{"compound": "Ge3 Si1", "space_group": "P3m1", "method": "revPBE", "remark": "doubtful: it includes the strain energy of another functional's geometry", "ΔE_f [eV atom⁻¹]": 0.05}
{"compound": "Ba1 O6 Sn1 Sr1 Zr1", "space_group": "I-4", "method": "SCAN", "ΔE_f [eV atom⁻¹]": -3.11}
{"compound": "HfPb2Si3N8", "space_group": "Pm", "method": "SevenNet-l3i5 (machine-learned potential)", "ΔE_f [eV atom⁻¹]": -0.32}
{"compound": "Pb4 S1 Se2 Te1", "space_group": "Cm", "method": "rev-vdW-DF2", "ΔE_f [eV atom⁻¹]": -0.49}
{"compound": "Mo3 W2", "space_group": "C2/m", "method": "PET-OMat-S (machine-learned potential)", "ΔE_f [eV atom⁻¹]": -0.01}
{"compound": "LiNbO3-type lithium tantalate", "measured": "formation enthalpy = -1416 kJ/mol (rhombohedral, powder, 298 K, oxide melt solution calorimetry with thermochemical cycle)", "method": "DFT (r2SCAN)", "ΔE_f [eV atom⁻¹]": -2.95}
{"compound": "Mo1 Re1 S1 Se7 W2", "system": "2D slab", "method": "MACE-MPA-0 (machine-learned potential)", "ΔE_f [eV atom⁻¹]": -0.54}
{"compound": "C6 Cr2 Ta3 V1", "space_group": "P3", "method": "DFT-PBE", "ΔE_f [eV atom⁻¹]": 0.05}
{"compound": "Li3NbTe2S2", "space_group": "Cmm2", "method": "DFT-PBEsol", "ΔE_f [eV atom⁻¹]": -0.87}
{"compound": "H1 Ta1 V1", "space_group": "Fdd2", "method": "DFT-PBE", "ΔE_f [eV atom⁻¹]": -0.11}
{"compound": "GeBiSbTe4", "space_group": "R3m", "system": "sheet, 1 layer", "method": "DFT (LDA)", "ΔE_f [eV atom⁻¹]": -0.09}
{"compound": "Co9 Mo1 Nb2", "space_group": "R3m", "method": "DFT-PBE", "remark": "doubtful: it includes the strain energy of another functional's geometry", "ΔE_f [eV atom⁻¹]": -0.11}
{"compound": "As4 Ga5 Sb1", "space_group": "Imm2", "method": "PET-OMat-S (machine-learned potential)", "ΔE_f [eV atom⁻¹]": -0.28}
{"compound": "CoNiIrSi6", "space_group": "Imm2", "method": "DFT-PBEsol", "ΔE_f [eV atom⁻¹]": -0.55}
{"compound": "LiCuS", "space_group": "P63/mmc", "method": "SevenNet-0 (machine-learned potential)", "ΔE_f [eV atom⁻¹]": -0.68}
{"compound": "Al1 In1 N4 Sc1 Y1", "space_group": "Pm", "method": "DFT-PBE", "remark": "doubtful: it includes the strain energy of another functional's geometry", "ΔE_f [eV atom⁻¹]": -0.98}
{"compound": "rock-salt ScN", "space_group": "Fm-3m", "measured": "formation enthalpy = -285 kJ/mol (298 K)", "method": "vdW-DF2", "remark": "doubtful: it includes the strain energy of another functional's geometry", "ΔE_f [eV atom⁻¹]": -2.21}
{"compound": "Cr2 Ge1 Si1 Te6", "space_group": "R3", "system": "2D slab, 1 layer", "method": "PBE+D3(BJ)", "ΔE_f [eV atom⁻¹]": -0.07}
{"compound": "BiSbTe3", "space_group": "P2/m", "method": "r²SCAN+D4", "remark": "doubtful: it includes the strain energy of another functional's geometry", "ΔE_f [eV atom⁻¹]": -0.19}
{"compound": "Nb3 O10 Ta1", "space_group": "Pm", "method": "DFT-PBE", "ΔE_f [eV atom⁻¹]": -2.70}
{"compound": "Mo2 S3 Te1", "space_group": "Cm", "system": "2D slab, 1 layer", "method": "r²SCAN+D3(BJ)", "ΔE_f [eV atom⁻¹]": -0.77}
{"compound": "Ge1 Si1 Ti2", "space_group": "Pmn2_1", "method": "rSCAN", "remark": "doubtful: it includes the strain energy of another functional's geometry", "ΔE_f [eV atom⁻¹]": -0.71}
{"compound": "As3 Nb4 P1", "space_group": "Cm", "method": "DFT-PBEsol", "ΔE_f [eV atom⁻¹]": -0.84}
{"compound": "Ga2 Se1 Te1", "space_group": "P3m1", "system": "2D slab, 1 layer", "method": "DFT (r2SCAN)", "remark": "doubtful: it includes the strain energy of another functional's geometry", "ΔE_f [eV atom⁻¹]": -0.53}